According to r2SCAN meta-GGA, Sn3Fe2S6 (P31m) has a D_calc of 4.15 g/cm3, an E_hull (compound itself excluded from the hull) of 87 meV atom⁻¹ and an E_coh per atom of 3.77 eV atom⁻¹.
At the r²SCAN+rVV10 level, CdCrB2F8 (P-1) shows a net spin moment of 0.00 Bohr magnetons per atom.
At the a learned potential, on a structure that the potential relaxed and DFT didn't level, Mn2BaF6 (P2_1/m) shows an equilibrium volume V_0 from ML force field relaxation only (no DFT relaxation) of 15.86 Å^3/atom, a ΔE_f with both energy and relaxation from an ML potential instead of DFT of -3.338 eV atom⁻¹ and a MLIP energy above competing phases (MLIP-relaxed structure, no DFT relaxation) of 55 meV atom⁻¹.
According to r2SCAN meta-GGA, BiYF6 (P-6) has a high-frequency dielectric constant ε_∞ (r2SCAN) of 2.73.
According to HSE06 hybrid DFT, AuAsO3 (C2/m) has a calculated min. direct gap of 0.37 eV, a calculated E_g (with SOC) of 0.32 eV, a D_calc of 8.30 g/cm3 and an E_hull (compound itself excluded from the hull) of 76 meV atom⁻¹.
According to r²SCAN+rVV10, MnN4H8Cl2 (C2/m) has a D_calc of 2.19 g/cm3, an E_hull (compound itself excluded from the hull) of 145 meV atom⁻¹ and an E_coh per atom of 3.45 eV atom⁻¹.
At the HSE06 hybrid DFT level, Rb2(OH)2·H2O (Pm) shows a calculated band-gap energy of 4.84 eV.
At the r2SCAN meta-GGA level, NpCdF6 (Fm-3m) shows a D_calc of 4.56 g/cm3 and an E_coh per atom of 4.72 eV atom⁻¹.
At the r²SCAN+U level, Rb5Co2F12 (P-1) (remark: the magnetic order is undecided) shows a net spin moment of 0.26 Bohr magnetons per atom.
According to DFT (PBE), NiVB2 (Pmma) has a mean atomic volume of 8.7 Å^3/atom.
At the r2SCAN meta-GGA level, CuDy2RbSe4 (Cmcm) shows a mean atomic volume of 26.2 Å^3/atom. Measurements on CuDy2RbSe4 (Cmcm) find a volume of 25.94 Å³/atom (diffraction).
At the DFT (PBE) level, KSmP2S6 (P21) shows a formation energy from the elements of -0.98 eV atom⁻¹.
According to r2SCAN meta-GGA, PtKF6 (R-3) has a mean atomic volume of 14.3 Å^3/atom.
At the r2SCAN meta-GGA level, K2NaOF (P4/nmm) shows a net spin moment of 0.00 Bohr magnetons per atom.
According to DFT (PBE), MnCuO3 (P-1) has a D_calc of 5.57 g/cm3, an E_hull (compound itself excluded from the hull) of 22 meV atom⁻¹, an E_coh per atom of 4.57 eV atom⁻¹ and a DOS at the Fermi level of 0.23 per eV per atom.
At the HSE06 hybrid DFT level, LuPtI (R-3m) shows a calculated min. direct gap of 1.02 eV.
At the r2SCAN meta-GGA level, Cs3CuFeO4 (C2/c) shows a largest atomic magnetic moment of 3.60 Bohr magnetons, a saturation magnetisation μ_0M_s of 0.00 T and an energy change from FM to the most stable non-FM ordering of -1 meV per magnetic atom.
At the HSE06 hybrid DFT level, AlNaTe2 (I4/mcm) shows a mean atomic volume of 29.1 Å^3/atom.
At the r²SCAN+U+rVV10 level, W2HI5 (Amm2) shows a net spin moment of 0.00 Bohr magnetons per atom.
According to r²SCAN+rVV10, BiLuRa2O6 (Fm-3m) has a calculated band-gap energy of 2.12 eV.
At the r2SCAN meta-GGA level, Bi5Ti3Cs (P6/mmm) shows a mean atomic volume of 31.6 Å^3/atom.
According to r²SCAN+U, V2SiO5 (Fddd) has a net spin moment of 0.00 Bohr magnetons per atom.
At the HSE06 hybrid DFT level, BeBa2H6 (C2) shows a calculated band-gap energy of 3.73 eV.
According to r²SCAN+D4, Y2Bi3O6I3 (Fmm2) has a D_calc of 6.84 g/cm3 and an E_hull (compound itself excluded from the hull) of 158 meV atom⁻¹.